Calculated properties

compound	symmetry	case	experimental value	functional	remark	result
FeIrCo4	Pmmm, No. 47	(110) surface, 6.2 Å thick	-	DFT-PBEsol	not the ground state	surface energy σ 2.46 J/m²
Au5Zn2Al2	C2/m, No. 12	(010) surface, 8.7 Å thick	-	BLYP	-	density of states within about 0.2 eV of the Fermi energy 0.314 states/eV per atom
wolframite-type magnesium molybdate	-	P substituting for O (PO) (next to 1 Mg and 2 Mo), 6.25% P-doped	MgMoO4 (C2/m): optical gap 4.97 eV (the energy at which the edge's Urbach tails converge, from 100 to 500 K, by optical absorption, on a single crystal)	DFT-PBEsol	-	theoretical widest DOS gap near the Fermi level EF 1.108 eV; theoretical gap between the highest occupied and lowest unoccupied levels 0.032 eV
La2Fe2GeSi	P4mm, No. 99	Al substituting for Si (AlSi), 1 out of 4	-	hybrid DFT (HSE06)	doubtful: it includes the strain energy of another functional's geometry	substitutional energy 1.22 eV
1T-platinum disulphide	P-3m1, No. 164	Pd substituting for Pt (PdPt), 11.1% Pd-doped	undoped PtS2 (P-3m1): band gap 0.7 eV (powder, quoted from Hulliger)	HSE06+D3(BJ)	doubtful: it relaxed to a cell whose proportions differ from the given one's by over 8%	theoretical widest DOS gap near the Fermi level EF 0.390 eV; theoretical gap between the highest occupied and lowest unoccupied levels 0.390 eV
Nb2Ru3Al	P4/mmm, No. 123	-	-	PET-OMat-S (machine-learned potential)	-	mean atomic volume 15.3 A^3/atom
AuCu6Sn5	P-6m2, No. 187	-	-	DFT (r2SCAN)	-	unit-cell edge length a 4.085 Å; c lattice constant 15.12 Å
Ga2STe2	Imm2	(100) surface, 10.3 Å film	-	HSEsol+SOC	-	theoretical band gap Eg 2.24 eV
Y2ZnSi	C2/m, No. 12	-	-	r²SCAN+D3(BJ)	-	density of states within about 0.4 eV of the Fermi energy 0.447 states/eV per atom
B-divanadium pentoxide	-	Co substituting for vanadium (Co_{V}), 1 out of 8	-	DFT-PBEsol	-	net spin magnetisation per cell 2 μB; highest spin magnetic moment among all atomic sites 0.900 μB
NbRuCu4	F-43m, No. 216	Pd substituting for Ru (PdRu), 25% Pd-doped	-	DFT (r2SCAN)	-	unit-cell edge length a 6.727 Å; mean dopant–neighbour distance over the 16 closest atoms 2.832 Å; volumetric strain based on volume per atom 0.566 %
AISe (AgInSe2)	-	(11-20) surface slab, film thickness ~9 Å, plane indexed on the ordered lattice, Te replacing the outermost Se atoms	-	DFT (r2SCAN)	-	E_vac − E_CBM 4.46 eV
potassium trichlorogermanate (KGeCl3)	P2_1/m, No. 11	In substituting for Ge (InGe), 1 out of 6	-	B3LYP	-	theoretical widest DOS gap near the Fermi level EF 2.260 eV; theoretical gap between the highest occupied and lowest unoccupied levels 1.711 eV; net spin magnetisation per cell 1 μB; highest spin magnetic moment among all atomic sites 0.264 μB
zirconium monotelluride (ZrTe)	P-6m2, No. 187	Pb substituting for Zr (PbZr), 1 out of 18	-	DFT-PBEsol	-	substitutional energy 3.16 eV
Ir3RhAl4	I4/mmm	-	-	PET-OMAD-S (machine-learned potential)	-	Voigt–Reuss–Hill shear modulus 109.8 GPa; Hill-averaged Young's modulus 282.0 GPa; second-order elastic constant C11 375.3 GPa; second-order elastic constant C12 120.2 GPa; second-order elastic constant C13 159.3 GPa; second-order elastic constant C33 335.9 GPa
KCaAs	P4/nmm, No. 129	(100) surface, 5.1 Å thick	-	r²SCAN+D3(BJ)	-	theoretical direct band gap 1.092 eV
Sr2Pb4Te3Se3	C2/m	-	-	PET-OMat-S (machine-learned potential)	-	polycrystalline transverse sound velocity 1.769 km s⁻¹; elastic Debye temperature θD 181.9 K
InAl2P2Sb	P3m1, No. 156	(11-20) surface, 8.1 Å thick	-	r²SCAN+SOC	-	E_vac − E_CBM 4.03 eV
Pt2AgS3	P-3m1, No. 164	neutral Pt-on-Ag antisite defect (PtAg), 36 atoms/cell	-	DFT (r2SCAN)	doubtful: the moment doesn't fit the electron count, so bands are partly filled on this k-mesh	net spin magnetisation per cell 0.852 μB; highest spin magnetic moment among all atomic sites 0.313 μB
strontium dioxide (SrO2)	Immm, No. 71	(100) surface, 6.3 Å thick	-	HISS	-	theoretical band gap Eg 3.73 eV
YRhPdIn	F-43m	-	-	PET-OMat-S (machine-learned potential)	without LO-TO splitting	maximum zone-center phonon frequency (no LO-TO splitting) 172 cm^-1
Hg2SeTe	Pmn2_1, No. 31	(110) surface, 12.0 Å thick	-	DFT-PBEsol	doubtful: the cells may differ in a second way, such as a distortion that only some of them made, so their differences needn't come from the stated change	E_vac − E_CBM 4.55 eV
FeCoSn4	I422, No. 97	(100) surface, 6.3 Å thick	-	DFT-PBEsol	-	theoretical band gap Eg 0.00 eV
V6Cr4MoIn	Immm, No. 71	-	-	DFT-PBEsol	-	speed of sound (longitudinal, polycrystalline) 6.195 km s⁻¹; polycrystalline transverse sound velocity 2.838 km s⁻¹; elastic Debye temperature θD 404.3 K
Nb3Te4	P63/m	Au substituting for Nb, 1 in 12	-	r²SCAN+D3(BJ)	-	substitutional energy 1.89 eV
AgH3NBr	P2_1/m, No. 11	-	volume 13.75 Å³/atom (100 K, diffraction)	PET-OMat-S (machine-learned potential)	-	mean atomic volume 15.8 A^3/atom
Ti4N3	I4/mmm, No. 139	neutral Ti vacancy defect (VTi) (5-fold site), 35 atoms/cell	-	DFT (r2SCAN)	-	average outward breathing displacement of the defect's nearest neighbours 0.079 Å; greatest distance moved by any host atom 0.084 Å
Hf2PSe2	R-3m, No. 166	atomically thin sheet, 2 monolayers	-	r²SCAN+D3(BJ)	-	theoretical band gap Eg 0.00 eV
tantalum dihydride (TaH2)	Fm-3m, No. 225	-	-	DFT (r2SCAN)	-	mean atomic volume 7.7 A^3/atom
La3ScZn4	P4/mmm	(110) surface, 7.4 Å film	-	DFT (r2SCAN)	-	WF 3.22 eV
TaRuRh2	Cmcm, No. 63	-	-	HSEsol	-	theoretical band gap Eg 0.00 eV
AgSn5	Fmmm, No. 69	neutral Sn vacancy defect (VSn) (13-fold site), 24 atoms/cell	-	BEEF-vdW	-	density of states within about 0.4 eV of the Fermi energy 0.462 states/eV per atom